Calculated properties

compound	space group	case	method	average volume per atom [Å^3/atom]	measured
KPb2PCl2	P-6m2	at 2 GPa	PBEsol	26.6	-
Co2 Ni1 Ti1	P4/mmm	biaxially strained by +1.6% in the (100) plane	PBEsol	11.3	-
Ge1 O4 Sn1	Cmmm	-	SevenNet-l3i5 (machine-learned potential)	11.2	-
HfSnS4	P-3m1	-	PBE+D3(BJ)	22.0	-
ZrSnS2Se2	Pm	-	PBE+D3(BJ)	24.0	-
La1 Mg1 Mo1 O6 Tl1	F4̄3m	-	vdW-DF-cx	12.6	-
Ca1 O6 Sn2 Sr1	Fm3̄m	-	MACE-MPA-0+D3(BJ) (machine-learned potential)	13.4	-
Mo1 Si6 Ta1 Ti1	P2	-	LDA	13.5	-
O2 Ti1	P3₂21	biaxially strained by -1.6% in the (0001) plane	rev-vdW-DF2	18.3	unstrained O2 Ti1 (P42/mnm): volume = 10.40 Å³/atom (diffraction)
Ge8SSe7	Pm	-	rev-vdW-DF2	23.3	-
Au1 In1 S1 Te1	I2₁2₁2₁	-	rev-vdW-DF2	29.0	-
Co1 Pd1 Pt1	P3m1	-	SevenNet-0 (machine-learned potential)	14.1	-